DFT results

FrNO2 (space group P3121) by r2SCAN → n-type DOS effective mass 11 m_e, N_C (300 K) 8.8e+20 cm⁻³, energy difference between the first and second conduction bands 0.07 eV, hole mass 5.2 m_e, density-of-states mass m_d* for holes 5.1 m_e, 300 K effective density of valence-band states N_V 2.9e+20 cm⁻³
CoZr2N (space group Cmcm) by r2SCAN → cell volume per atom 14.4 Å³ per atom
LiSr3Be3(BO3)3F4 (space group R3m) by r2SCAN → cell volume per atom 11.4 Å³ per atom [measured: volume = 11.13 Å³/atom (153 K, diffraction)]
Na3La2YSe6 (space group C2/m) by r2SCAN+rVV10 → formation enthalpy -2.00 eV/atom
Ti4CrC5 (space group R-3m) by r2SCAN → shear modulus 182 GPa, E 443 GPa, Poisson's ratio (μ) 0.22, ρ_calc 5.12 g/cm^3, bulk modulus B 262 GPa, universal anisotropy 0.01
SnRhDy (space group P-62m) by r2SCAN → volume-normalized absorption cross section of a small nanosphere in water (400–700 nm) 12 μm²/μm³, volume-normalized absorption cross section of a small nanosphere in water (700–1350 nm) 5.9 μm²/μm³
Mg2La3 (space group I4/mmm) by r2SCAN → product of resistivity and electron mean free path along the least favourable axis 111 ×10⁻¹⁶ Ω m²
Sn3Pd5Ca (space group Cmcm) by r2SCAN → CIE L* 82, CIELAB a* 0.00, colour coordinate b* 7, CIE 1976 a,b chroma 7